DFT-HSE06 run on lanthanum copper oxyselenide (P4/nmm, no. 129) finished: calculated electronic band gap = 2.76 eV [observed: band gap 2.8 eV (powder, diffuse reflectance absorption edge)]
DFT-HSE06 run on WNi2 (I4/mmm) finished: calculated electronic band gap = 0.00 eV
TM run on PtNb2S6 (C2/m), at 1.5 GPa finished: calculated electronic band gap = 0.00 eV
HSEsol run on CdMnSi (P4/nmm, no. 129) finished: calculated electronic band gap = 0.00 eV
DFT-HSE06 run on YSc2Te3 (P-3m1, no. 164) finished: calculated electronic band gap = 0.00 eV
DFT-PBEsol run on Sc2Pd11AuIn2 (I4/mmm, no. 139) finished: calculated electronic band gap = 0.00 eV
DFT-r2SCAN run on Rh2CoNiAl4 (R-3m) finished: calculated electronic band gap = 0.00 eV
PBEsol+DMFT run on CuIrI6 (C2/m, no. 12) finished: calculated electronic band gap = 0.00 eV
MS-B86bl run on Ca2TaPt4Si3 (P-4m2, no. 115) finished: calculated electronic band gap = 0.00 eV
DFT-PBEsol run on Cs3RbSe2 (Ibam, no. 72) finished: calculated electronic band gap = 1.82 eV
GW (G0W0 from r2SCAN) run on SnIBr2 (C2/m, no. 12), ε_biax = -3% in the (001) plane, all other strains zero finished: calculated electronic band gap = 4.09 eV
HSEsol run on Gd3HfO (P-4m2) finished: calculated electronic band gap = 0.00 eV